Computed values

- intermetallic SrNi (space group P6<sub>3</sub>/mmc), on the lattice of BaNi: PBEsol+SOC net spin moment 0.04 μ_B/atom
- Ag2MnPbSe4 (space group I-42m): r²SCAN-L net spin moment 0.48 μ_B/atom
- intermetallic TiCo<sub>2</sub>Sn (space group I4/mmm): GGA-PBEsol net spin moment 0.50 μ_B/atom; vs experimental value: TiCo2Sn (Fm-3m): saturation moment per atom 0.5275 μB
- DyFe2O6 (space group P-31m): TASK net spin moment 0.22 μ_B/atom
- intermetallic VRuAu<sub>2</sub> (space group P4/mmm): DFT-LDA (remark: doubtful) net spin moment 0.27 μ_B/atom
- intermetallic Fe<sub>5</sub>Ni (space group P4/mmm), +1.5% uniaxial strain along [001]: SCAN+rVV10 (remark: not the ground state) net spin moment 2.41 μ_B/atom
- Ag2CoSiO4 (space group I-42m): N12 net spin moment 0.38 μ_B/atom
- vanadium sulfide (VS<sub>2</sub>) (space group R3m), -3.6% uniaxial strain along [1-100]: HSE06+D3(BJ) net spin moment 0.33 μ_B/atom
- iron fluoride (FeF<sub>4</sub>) (space group Cmmm), +1.5% uniaxial strain along [100]: DFT-LDA (remark: not the ground state) net spin moment 0.00 μ_B/atom
- manganese rhodium bismuth antimonide (Mn<sub>2</sub>Rh<sub>2</sub>BiSb) (space group P-4m2): HSE06 hybrid DFT net spin moment 1.34 μ_B/atom
- NiWO4 (space group P2/c): SCAN+rVV10 (remark: not the ground state) net spin moment 0.33 μ_B/atom
- Pb<sub>2</sub>Fe<sub>2</sub>OS<sub>2</sub>F<sub>2</sub> (space group I4/mmm): BEEF-vdW net spin moment 0.89 μ_B/atom
- yttrium chromium gallium carbide (YCr<sub>2</sub>Ga<sub>2</sub>C) (space group P4/mmm): GGA-PBEsol net spin moment 0.09 μ_B/atom
- Li2CoSnS4 (space group I-42m): r2SCAN meta-GGA net spin moment 0.38 μ_B/atom
- CrFePt2 (space group I-4m2): r2SCAN meta-GGA net spin moment 0.05 μ_B/atom
- chromium iron zinc nitride (CrFe<sub>2</sub>ZnN) (space group P4/mmm): GGA-PBEsol net spin moment 0.63 μ_B/atom
- Fe3Ni5 (space group P2/m): mBEEF net spin moment 1.54 μ_B/atom
- cadmium manganese zirconium oxide (CdMn<sub>2</sub>ZrO<sub>6</sub>) (space group R3): GGA-PBEsol net spin moment 0.80 μ_B/atom
- NiGeO3 (space group R3c), on the lattice of NiSnO3: DFT-LDA net spin moment 0.40 μ_B/atom
- Cu2Sb-type MnAlGe (space group P4/nmm), +2% biaxial strain in the (110) plane, other dimensions held: rev-vdW-DF2 net spin moment 0.66 μ_B/atom; vs experimental value: MnAlGe (P4/nmm): net moment 0.567 μB/atom (extrapolated to 0 K, by magnetisation measurements, on a single crystal)
- Gd<sub>2</sub>Si<sub>2</sub>O<sub>7</sub> (space group C2/m), at 20 GPa: PBEsol+SOC net spin moment 1.26 μ_B/atom
- intermetallic FeCoNi<sub>2</sub> (space group P4/mmm), +2% biaxial strain in the (001) plane: r2SCAN meta-GGA net spin moment 1.52 μ_B/atom
- intermetallic Pd<sub>2</sub>Ni (space group I4/mmm), +1% uniaxial strain along [001]: HSE06 hybrid DFT net spin moment 0.60 μ_B/atom
- terbium silver telluride (TbAgTe<sub>2</sub>) (space group P-42<sub>1</sub>m), at 1.5 GPa: GGA-PBEsol net spin moment 0.00 μ_B/atom